Computed values

r2SCAN meta-GGA run on N4 Ti3 Zr1 in Cmmm finished: calculated band gap = 0.0 eV
r2SCAN meta-GGA run on In1 Na1 S2 in R3̄m finished: calculated band gap = 2.3 eV; vs experiment: band gap = 2.3 eV
HSE06@PBE run on zinc-blende ZnS in F-43m, at 7.5 GPa finished: calculated band gap = 3.8 eV; vs experiment: ZnS (zincblende, F-43m) at ambient pressure: band gap = 3.66 eV (300 K, direct)
HSE06 hybrid DFT run on Si, at 1.5 gigapascals finished: calculated band gap = 1.1 eV; vs experiment: Si (diamond structure, Fd-3m) at ambient pressure: band gap = 1.12 eV
GW (G0W0 from PBE) run on Ga2AlP3 in P3m1 finished: calculated band gap = 2.1 eV
HSE06@PBE run on Al1 B2 N3 in Cmc2₁ finished: calculated band gap = 6.3 eV
HSE06@PBE run on hafnon (HfSiO₄) finished: calculated band gap = 7.4 eV; vs experiment: HfSiO4 (amorphous): band gap = 6.0 eV
HSE06@PBE run on cubic Li₂S finished: calculated band gap = 4.3 eV
GW (G0W0 from PBE) run on B1 SrS, sheared by +4.5% between the [001] and [110] axes finished: calculated band gap = 3.8 eV; vs experiment: unstrained SrS (Fm-3m): band gap = 4.1 eV (298 K)
PBE0 run on cubic CsCdCl₃ in Pm3̄m, at 0.5 gigapascals finished: calculated band gap = 3.5 eV; vs experiment: CsCdCl3 (P63/mmc) at ambient pressure: optical gap = 4.75 eV (optical absorption)
DFT-LDA run on Ti in P6/mmm, -1% uniaxial strain along [1-100] finished: calculated band gap = 0.0 eV; vs experiment: unstrained Ti (P63/mmc): band gap = 0 eV (a metal, no gap)
HSE06@PBE run on alpha-B finished: calculated band gap = 1.9 eV; vs experiment: B (phase not stated): band gap = 1.56 eV (indirect, extrapolated to 0 K, optical absorption)
HSE06 hybrid DFT run on PtS in P42/mmc, -3% biaxial strain in the (001) plane finished: calculated band gap = 1.4 eV; vs experiment: unstrained PtS (P42/mmc): optical gap = 0.8 eV (298 K)
optB88-vdW run on Na2 O1 in Fm3̄m, -2% uniaxial deformation along [001] finished: calculated band gap = 2.1 eV
DFT (PBEsol) run on Pt, at 1.5 gigapascals finished: calculated band gap = 0.0 eV; vs experiment: Pt (Fm-3m) at ambient pressure: band gap = 0 eV (a metal, no gap)
HSE06@PBE run on β-cristobalite SiO2 in I-42d, +1.5% biaxial strain in the (001) plane finished: calculated band gap = 7.6 eV; vs experiment: unstrained SiO2 (amorphous, fused silica): band gap = 9.0 eV (298 K)